According to HSE06, Ge<sub>3</sub>Si<sub>2</sub> (Imm2) has a calculated min. direct gap of 0.902 eV.

At the GAM level, CrSi<sub>2</sub> (chromium silicide) (Fddd) ((001) plane strained biaxially by +3%, remaining dimensions unchanged) (remark: without LO-TO splitting) shows a highest-frequency Γ mode without LO–TO splitting of 546 1/cm. Measurements on CrSi2 (P6222) find a highest zone-centre phonon of 456 cm⁻¹ (the highest Raman-active mode, at 295 K, by Raman spectroscopy, on a single crystal).